{"compound": "GaAlO3", "space_group": "R-3", "system": "(11-20) surface, 7.4 Å film", "method": "GGA-PBEsol", "calculated energy gap [eV]": 2.13, "experimental value": "GaAlO3 (alloy, R-3c): band gap 6.45 eV (film, XPS energy-loss onset)"}